DFT results

LiICl2 in P63/mmc by GAM (remark: without LO-TO splitting) => highest zone-center phonon 278 cm-1
BeMgSi2As4 in I-42m by r²SCAN (remark: without LO-TO splitting) => highest zone-center phonon 500 cm-1
HfTiCu in I4mm by r²SCAN => volume 16.8 Å³/atom
Sb2S3 in P21/c, +1.6% biaxial strain in the (010) plane, other dimensions held by rVV10 => energy relative to the unstrained cell 2.972 meV/atom, mean in-plane stress, positive in tension 1.083 GPa
α-PtO2 in P-3m1 by DFT-LDA => formation energy -0.81 eV/atom [experiment: PtO2 (phase not stated): formation enthalpy -134 kJ/mol (298 K)]
CaB2HfO6 in R-3c by GGA-PBEsol => theoretical band gap 5.08 eV
ordered In0.25Al0.75Sb0.5P0.5 in P3m1 by GGA-PBEsol => shear modulus (Hill average) 30.71 GPa, Young's modulus (Hill average) 79.05 GPa, elastic constant C11 106.0 GPa, elastic constant C12 43.74 GPa, elastic constant C13 32.23 GPa, elastic constant C33 129.3 GPa
InGa2BSb4 in Pm, +1% biaxial strain in the (001) plane by HSE => volume 27.8 Å³/atom
ordered Cd0.5Hg0.5BeTe2 in P3m1 by DD-r2SCANH => theoretical smallest direct gap 1.529 eV
NaScCu2Cl6 in R-3 by HSE => formation energy -1.58 eV/atom
VNi2 in Cmcm by SevenNet-0 (machine-learned potential) => lowest optical phonon at the zone centre (negative if imaginary) 128.1 cm⁻¹
MnCoNi2Te8 in C2/m by rVV10 (remark: not the ground state) => theoretical band gap 0.00 eV
Na2CuAsSe4 in I-42m by r²SCAN => density 3.921 g/cm³, mean distance to the nearest neighbour 2.490 Å, lattice constant a 5.599 Å, lattice constant c 13.52 Å, mean distance from the Se site to its 2 nearest neighbours 2.403 Å
Zn2Hg4Se5Te in P3m1, +2% biaxial strain in the (10-10) plane by DFT-LDA => theoretical band gap 0.00 eV
Heusler FeCo2Ge in Fm-3m, +1.2% uniaxial strain along [110] by r²SCAN => magnetic moment 1.50 μB/atom [experiment: unstrained FeCo2Ge (full-Heusler, Fm-3m): saturation moment per atom 1.435 μB]
NiCo2SiGe in P-6m2 by PET-OMat-S (machine-learned potential) => bulk modulus 182 GPa
ordered Ta0.5Nb0.5 in Cmme, on the lattice of TaW by MS-PBEl => theoretical band gap 0.00 eV
CdGaAsS in R3m by r²SCAN => lattice constant a 4.051 Å, lattice constant c 20.22 Å, density 5.012 g/cm³, mean distance to the nearest neighbour 2.419 Å
InAl2AsPSb in C2 by N12 (remark: doubtful) => hole mass (harmonic mean over directions) 0.320 m_e
Cu2CoSiS4 in Pc by r²SCAN (remark: not the ground state) => volume 17.6 Å³/atom [experiment: Cu2CoSiS4 (I-42m): volume 17.87 Å³/atom (diffraction)]
Cs2K3NaH4Br2 in Amm2 by PET-MAD-S 1.6+D3(BJ) (machine-learned potential) (remark: without LO-TO splitting) => highest zone-center phonon 895 cm-1
BaSrCdAs2 in Cmc21 by r²SCAN => formation energy -1.19 eV/atom
CsPdBr3 in C2/m, +3% biaxial strain in the (100) plane by GGA-PBEsol (remark: without LO-TO splitting) => highest zone-center phonon 265 cm-1
LaIr3Ge2 in P6/mmm by HSE (remark: doubtful: it includes the strain energy of another functional's geometry) => formation energy -0.84 eV/atom